[DFT (r2SCAN)] Co1 Ge1 Os1 Ta1 (F-43m): magnetization M = 0.50 μB per atom
[DFT (r2SCAN)] Ir1 Li1 Mg1 Sb1 (F-43m): compression modulus = 112 GPa
[the RPA on formation and cohesion (on PBEsol's orbitals)] Al2 Si2 Y1 (P-3m1): RPA atomization energy per atom = 4.23 eV per atom, RPA energy of formation ΔEf = -0.41 eV per atom
[PBEsol+DMFT at 600 K] Br6 Mn1 Tl4 (Im-3m): relative spectral weight of the magnetic ions at the poorer edge of that gap = 0.0 %
[r2SCAN+rVV10] Ni2 Te3 Zr1 (P21/m) (remark: the magnetic order is undecided): magnetization M = 0.13 μB per atom
[DFT-PBE] scheelite-type rubidium pertechnetate: average volume per atom = 20.2 Å3/atom [experimental value: volume 18.70 Å³/atom (diffraction)]
[DFT (r2SCAN)] sodium manganese trifluoride (P1): magnetization M = 0.75 μB per atom
[DFT (r2SCAN)] K2BeSiS4 (C2): average volume per atom = 24.4 Å3/atom
[G0W0 with the Bethe-Salpeter equation (from r2SCAN)] Rb2Ac2SeS3 (Pm): calculated Eg^opt (G0W0+BSE) = 3.90 eV, lowest direct excitonic transition energy from G₀W₀ and the Bethe–Salpeter equation = 3.90 eV, calculated exciton binding energy Eb accounted for in the optical band gap = 0.41 eV
[r2SCAN+rVV10] Cu1 I2 O2 Tl4 (Ibam): highest magnetic moment on any atom = 0.56 Bohr magnetons, magnetization = 0.00 T, energy of the lowest non-ferromagnetic order relative to the ferromagnetic state = -18 meV per magnetic atom
[r2SCAN+rVV10] Nb1 S6 Ta2 (P3m1): crystallographic density Dx = 6.08 g/cc, cohesive energy (E_coh) = 5.87 eV per atom
[r2SCANh] Ge1 Li2 O6 Te1 (R3): calculated bandgap = 5.20 eV [experimental value: band gap 4.65 eV (powder, diffuse reflectance)]
[DFT (r2SCAN)] La2ThO4Cl2 (I4/mmm): crystallographic density Dx = 6.65 g/cc, formation energy with respect to competing phases = 9 meV per atom, cohesive energy (E_coh) = 6.81 eV per atom
[DFT (r2SCAN)] Co2 Sc1 (P63/mmc): calculated bandgap = 0.00 eV [experimental value: Co2 Sc1 (MgCu2 type, Fd-3m): band gap 0 eV (a metal, no gap)]
[DFT-PBE] Cd1 Sb1 Te1 Y1 (P3m1): formation energy = -0.78 eV per atom
[DFT (r2SCAN)] B6 Hf2 Zr1 (P6/mmm): crystallographic density Dx = 9.45 g/cc, formation energy with respect to competing phases = 0 meV per atom, cohesive energy (E_coh) = 7.24 eV per atom, DOS at EF = 0.09 per eV per atom